Simulation summary

Formula, Symmetry, System, experiment, Functional, Remark, Atomic volume [A^3/atom]
Fe2PdNi9, P4/mmm, -, -, EAM (force field), -, 11
RbLiSnF6, P312, -, -, BLYP, -, 18
SrCaBi4O8, Cm, -, -, r2SCAN+D3(BJ), -, 17
In4LiCo2Ti4, P2/m, -, -, SevenNet-l3i5 (machine-learned potential), -, 18
VGe2, I4/mmm, -, -, r2SCAN, -, 14
alpha-cristobalite GeO2, P41212, -, GeO2 (P42/mnm): volume 9.21 Å³/atom (diffraction), PET-OMAD-S (machine-learned potential), -, 15
InAg2SbSe4, I-4m2, "biaxial ε∥ = -0.5%, (001) plane", -, PBEsol, -, 22
GaCo3, Fm-3m, -, -, BEEF-vdW, -, 12
MoW3SSe7, P3m1, -, -, GFN1-xTB (tight binding), doubtful: it relaxed to a cell whose proportions differ from the given one's by over 8%, 19
CO2, R-3c, at 3 GPa, "CO2 (Pa-3) at ambient pressure: volume 14.82 Å³/atom (150 K, diffraction)", rVV10, -, 12
BaSiSb2O8, C2/m, -, -, SevenNet-0 (machine-learned potential), -, 15
Zr4N5, C2/m, -, -, r2SCAN, -, 13
Ca2Fe2N3, C2/m, -, -, r2SCAN, -, 12
L12 Pt3Mn, Pm-3m, -, volume 14.83 Å³/atom (diffraction), PBEsol, -, 15
Sn5C, Fmmm, -, -, r2SCAN, -, 30
AuPd2Sr4, R-3m, -, -, r2SCAN, -, 30